Simulation summary

cubic BiCl3 [No. 221], (001) plane strained biaxially by -1%; HSEsol; calculated band gap 1.40 eV
rhombohedral Pt6TeSe5 [No. 155]; PBE; density 11.77 g/cm³; mean distance to the nearest neighbour 2.593 Å; lattice constant a 7.048 Å; lattice constant c 16.66 Å; mean distance from the Pt site to its 8 nearest neighbours 2.755 Å
rhombohedral ScZnInO4 [No. 160]; r2SCAN+rVV10; mean electron mass 0.28 m_e
InGa2Al2N5 [R3m], -2.4% biaxial strain in the (11-20) plane; PBEsol; mean electron mass 0.20 m_e
tetragonal Hf2Au [No. 139]; PET-OMat-S (machine-learned potential); volume 20.6 Å³/atom; vs experiment: volume = 20.19 Å³/atom (diffraction)
hexagonal SrScGeH [No. 187]; PET-OMat-S+D3(BJ) (machine-learned potential); energy of formation -0.62 eV/atom
tetragonal LiMgH2 [No. 123], 10 GPa; PET-OMAD-S (machine-learned potential); elastic constant C44 8.86 GPa; Poisson's ratio (Hill average) 0.364; longitudinal speed of sound in a polycrystal 8.122 km/s; transverse speed of sound in a polycrystal 3.760 km/s; elastic Debye temperature 596.1 K
tetragonal Fe3Cu3Sb2 [No. 115]; r2SCAN; calculated band gap 0.00 eV
monoclinic CoPtGeSi [No. 6], (001) plane strained biaxially by -1.5%; PBE; density of states within about 0.2 eV of the Fermi level 0.216 states/eV per atom; energy relative to the unstrained cell 6.003 meV/atom; mean in-plane stress, positive in tension -4.501 GPa
Cd2HgTe3 [P3m1]; PET-MAD-S 1.6 (machine-learned potential); shear modulus (Hill average) 8.73 GPa; Young's modulus (Hill average) 24.32 GPa; elastic constant C11 54.47 GPa; elastic constant C12 31.31 GPa; elastic constant C13 26.96 GPa; elastic constant C33 59.37 GPa
PtMoSe4, sheet; r2SCAN; work function 4.89 eV
hexagonal Zn2AsI [No. 187], 0.5 GPa; revPBE (remark: without LO-TO splitting); top optical phonon 203 cm-1